Simulation summary

In the lab, V4GaS8 (F-43m) shows a saturation moment per atom of 0.062 μB. According to DFT (r2SCAN), V<sub>4</sub>GaS<sub>8</sub> in F-43m, No. 216 has a magnetic moment of 0.38 μB per atom. In the lab, VFeCoSi (alloy, Fm-3m) shows a saturation moment per atom of 0.525 μB (film, 10 K, saturation magnetisation). At the DFT (PBEsol) level, VFeCoSi in F-43m, No. 216 shows a magnetic moment of 0.48 μB per atom. According to PBE+D3(BJ), a sheet of VSnS2Se2 in Pm (1 layer) has a magnetic moment of 0.14 μB per atom. According to RPBE, a (10-10) film of MnPdGe (~10 Å thick) has a magnetic moment of 1.19 μB per atom. According to WC, a (010) film of TiRuO4 (about 13 Å thick ({110} on the underlying tetragonal axes), with S for the outermost O) has a magnetic moment of 0.09 μB per atom. At the DFT (PBE) level, GdPd<sub>2</sub>P<sub>2</sub> (100) in I4/mmm, No. 139 (d<sub>slab</sub> = 6.2 Å) shows a magnetic moment of 1.42 μB per atom. According to LAK, HfZrTaVTe<sub>8</sub> in P2/m, No. 10 has a magnetic moment of 0.17 μB per atom. According to DFT (PBEsol), the (100) surface plane of NdNi2Si2 in I4/mmm (film 4.0 angstroms in thickness) has a magnetic moment of 0.70 μB per atom. At the DFT (PBEsol) level, the (110) surface of CoCu2 in Fm-3m (3.9 Å film) shows a magnetic moment of 0.67 μB per atom. According to DFT (PBEsol), YFePt<sub>4</sub> in P-6m2, No. 187 has a magnetic moment of 0.44 μB per atom. At the DFT (r2SCAN) level, AlTiO3 in R3c, #161 shows a magnetic moment of 0.20 μB per atom. At the DFT (PBEsol) level, CrFeTe<sub>2</sub> in P-3m1, No. 164 shows a magnetic moment of 1.01 μB per atom. As measured, CoFe (Pm-3m) has a saturation moment per atom of 2.4 μB (nearly complete atomic order). At the PBE+rVV10L level, CoFe in Cmmm, No. 65 shows a magnetic moment of 2.15 μB per atom. At the DFT (PBE) level, Sr<sub>2</sub>VTaO<sub>6</sub> in P4/mmm, No. 123 shows a magnetic moment of 0.20 μB per atom. At the DFT (PBE) level, AgPdMn2As2 in P-4m2 (remark: not the ground state) shows a magnetic moment of 1.37 μB per atom. At the DFT (r2SCAN) level, VNbO<sub>4</sub> (110) in I4<sub>1</sub>md, No. 109 (d<sub>slab</sub> = 7.0 Å) shows a magnetic moment of 0.33 μB per atom. At the DFT (r2SCAN) level, RuCoNiAl (110) in F-43m, No. 216 (d<sub>slab</sub> = 4.1 Å) shows a magnetic moment of 0.79 μB per atom. According to DFT (LDA), the (010) surface of RhCo2 in Immm (5.4 Å film) has a magnetic moment of 1.48 μB per atom. According to DFT (PBE), Be2MnCo in Fm-3m has a magnetic moment of 0.75 μB per atom. According to DFT (PBEsol), a (010) film of HfVO4 (about 13 Å thick ({110} on the underlying tetragonal axes), with Se for the outermost O) has a magnetic moment of 0.18 μB per atom. According to rev-vdW-DF2, a sheet of CdI2-type manganese(II) iodide (1L) (remark: not the ground state) has a magnetic moment of 1.67 μB per atom. At the DFT (PBE) level, ordered FeSe<sub>0.5</sub>Te<sub>0.5</sub> in P-6m2, No. 187 shows a magnetic moment of 1.21 μB per atom. When YFe3 (R-3m) is measured, the saturation moment per atom is 1.31 μB. At the DFT (PBEsol) level, YFe<sub>3</sub> in R-3m, No. 166 shows a magnetic moment of 1.36 μB per atom. At the DFT (r2SCAN) level, the (11-20) surface of HfVN2 in P-6m2 (8.9 Å film) shows a magnetic moment of 0.36 μB per atom.